DFT results

According to DFT (LDA), a Cl-for-B substitution (5-fold site) in MgB4 (#62) (1 in 32) has a calculated max. energy gap near EF of 0.636 eV and a calculated E_gap (HOMO-LUMO) of 0.636 eV. According to r²SCAN+rVV10, a Sn-for-Ga substitution (site 2 of 2) in Ga3AlP2Sb2 (#35) (1 in 12) has a calculated max. energy gap near EF of 0.486 eV and a calculated E_gap (HOMO-LUMO) of 0.000 eV. At the DFT (LDA) level, a Ge-for-Mg substitution in MgVO3 (#63) (1 in 8) (remark: doubtful) shows a calculated max. energy gap near EF of 0.949 eV. At the DFT-HSE06 level, a Bi-for-S substitution (site 2 of 3) in enargite-type Cu3PS4 (1 in 16) shows a calculated max. energy gap near EF of 0.777 eV and a calculated E_gap (HOMO-LUMO) of 0.000 eV. At the DFT-r2SCAN level, S substituting for O (4-fold site) in BaCoSe2O8 (R-3) (1 in 24) shows a calculated max. energy gap near EF of 1.800 eV and a calculated E_gap (HOMO-LUMO) of 1.800 eV. At the DFT-HSE06 level, a Nb-for-vanadium substitution in Na3VO3S (#161) (1 in 4) shows a calculated max. energy gap near EF of 4.379 eV and a calculated E_gap (HOMO-LUMO) of 4.379 eV. According to r²SCAN+D3(BJ), a Si-for-Ge substitution in Y2GeMoO8 (#82) (1 in 4) has a calculated max. energy gap near EF of 2.655 eV and a calculated E_gap (HOMO-LUMO) of 2.655 eV. According to DFT-HSE06, a Re-for-Mn substitution in orthorhombic CsMnO4 (1 in 4) has a calculated max. energy gap near EF of 3.762 eV and a calculated E_gap (HOMO-LUMO) of 3.762 eV. In experiments on WMoS2Se2 (alloy, P63/mmc), the optical gap is 1.74 eV (nanostructure, UV-Vis absorbance). According to HSE06@PBE, a Te-for-S substitution in WMoS2Se2 (#187) (1 in 8) has a calculated max. energy gap near EF of 1.123 eV and a calculated E_gap (HOMO-LUMO) of 1.123 eV. Experiment gives undoped Ga0.5In0.5P (alloy, F-43m) a band gap of 1.9 eV (298 K, direct, random alloy (disordered Ga/In)). At the B3PW91 level, a Cd-for-In substitution in InGaP2 (#166) (1 in 8) shows a calculated max. energy gap near EF of 0.316 eV and a calculated E_gap (HOMO-LUMO) of 0.000 eV. At the DFT-HSE06 level, MnC6N6H8O2 (#12) shows a calculated max. energy gap near EF of 4.973 eV, a calculated E_gap (HOMO-LUMO) of 4.973 eV and a maximum site-projected spin moment of 4.579 μB. At the DFT-HSE06 level, a neutral native N interstitial in NaBa4B3N6 (#229) (28-atom cell) (remark: doubtful) shows a calculated max. energy gap near EF of 2.038 eV.